## cubic dicopper oxide (Pn-3m)
HSE06 results
volume per atom: 13 A^3/atom
experiment: volume = 12.96 Å³/atom (diffraction)

## rhombohedral silver bismuth ditelluride (R-3m)
r2SCAN+rVV10 results
enthalpy of formation: -0.2 eV atom⁻¹

## monoclinic IrInS3 (P21/c)
r2SCAN results
net spin moment: 0.0 μ_B/atom

## Mn2TiBr6 (P-31m)
r2SCAN+U+rVV10 results
calculated band-gap energy: 2.0 eV

## TlVO3 (Pbcm)
r2SCAN results
D_calc: 6.05 g/cm³
ΔE vs. competing phases: 2 meV/atom
cohesive energy per atom: 5.16 eV atom⁻¹
experiment: density = 6.09 g/cm³ (290 K)

## monoclinic ZnK3PH2 (Cm)
r2SCANh results
volume per atom: 24 A^3/atom

## Ca5NiZn4 (P-1)
r2SCAN results
D_calc: 3.42 g/cm³
ΔE vs. competing phases: 11 meV/atom
cohesive energy per atom: 2.31 eV atom⁻¹
DOS at the Fermi level: 0.69 per eV per atom

## orthorhombic PdRb2Se2 (Immm)
r2SCAN+rVV10 results
enthalpy of formation: -1.0 eV atom⁻¹

## CeCoAl (C2/m)
r2SCAN results
D_calc: 6.79 g/cm³
cohesive energy per atom: 4.56 eV atom⁻¹
DOS at the Fermi level: 0.70 per eV per atom

## orthorhombic Al2AuGd (Cmcm)
r2SCAN results
D_calc: 8.65 g/cm³
ΔE vs. competing phases: 15 meV/atom
cohesive energy per atom: 4.35 eV atom⁻¹
DOS at the Fermi level: 0.24 per eV per atom

## hexagonal Pd3Ni3SiAs2 (P-62m)
r2SCAN results
D_calc: 9.29 g/cm³
cohesive energy per atom: 4.50 eV atom⁻¹
DOS at the Fermi level: 0.62 per eV per atom

## monoclinic WCoLiCl6 (P2)
r2SCAN+U results
maximum local moment m_max: 2.67 Bohr magnetons
net magnetization: 0.00 T
min(E_non-FM) − EFM: -180 meV per magnetic atom

## Na2Be2Si3O9 (Pnma)
r2SCAN results
enthalpy of formation: -2.9 eV atom⁻¹

## monoclinic Re5VB3 (C2), without spin polarization
r2SCAN results
D_calc: 16.58 g/cm³
cohesive energy per atom: 7.13 eV atom⁻¹
DOS at the Fermi level: 0.472 per eV per atom

## Rb2CoCl6 (Fm-3m)
r2SCAN+U results
remark: the magnetic order is undecided
maximum local moment m_max: 0.13 Bohr magnetons
net magnetization: 0.05 T
magnitude of the spin polarization at the Fermi level: 81 %
min(E_non-FM) − EFM: 2 meV per magnetic atom

## monoclinic AlLuB2O6 (C2/c)
r2SCAN results
calculated band-gap energy: 6.8 eV

## Mn2FeF6 (C2/m)
PBE results
volume per atom: 13 A^3/atom

## rhombohedral manganese(II) selenite (R3c)
r2SCAN+U results
calculated min. direct gap: 3.48 eV

## rhombohedral VAlO3 (R3c)
PBE results
enthalpy of formation: -2.5 eV atom⁻¹

## monoclinic NaAsSe2 (Cc)
r2SCAN results
enthalpy of formation: -0.7 eV atom⁻¹

## trigonal Y2NF2 (P-3m1)
r2SCAN+rVV10 results
enthalpy of formation: -3.1 eV atom⁻¹

## CsGeF3 (R3m), compare: mixture
PBEsol results
GGA-PBEsol atomic volume: 20.69 A^3/atom
energy of formation ΔEf (GGA-PBEsol): -2.451 eV atom⁻¹

## cubic sodium hydride (F-43m)
r2SCAN results
volume per atom: 18 A^3/atom
experiment: NaH (Fm-3m): volume = 14.53 Å³/atom (diffraction)

## trigonal C6P2O5 (P321)
r2SCAN+rVV10 results
D_calc: 2.17 g/cm³
ΔE vs. competing phases: 101 meV/atom
cohesive energy per atom: 6.26 eV atom⁻¹
DOS at the Fermi level: 0.00 per eV per atom

## hexagonal SnLa3LiS7 (P63)
r2SCANh results
calculated min. direct gap: 3.38 eV
calculated band gap including spin-orbit coupling: 3.12 eV
D_calc: 4.53 g/cm³
ΔE vs. competing phases: -23 meV/atom
experiment: band gap = 2.4 eV (hexagonal), density = 4.631 g/cm³ (hexagonal, calculated from X-ray cell)

## triclinic MnNa2F5 (P-1)
r2SCAN+U+rVV10 results
enthalpy of formation: -2.9 eV atom⁻¹

## Ba4Cr2WMoO12 (R-3m)
r2SCAN+U results
enthalpy of formation: -2.8 eV atom⁻¹

## tetragonal Cu2NaS2 (I4/mmm)
r2SCAN results
volume per atom: 17 A^3/atom

## tetragonal NiHfBC (P4/nmm)
r2SCAN results
volume per atom: 10 A^3/atom

## tetragonal tantalum oxide trifluoride (I4/m)
HSE06 results
calculated min. direct gap: 5.84 eV

## triclinic Ga4ZnCuS8 (P1)
HSE06 results
Eg^HSE06: 1.15 eV

## CeCo4B4-type Rh4LuB4
PBE results
compression modulus: 235 GPa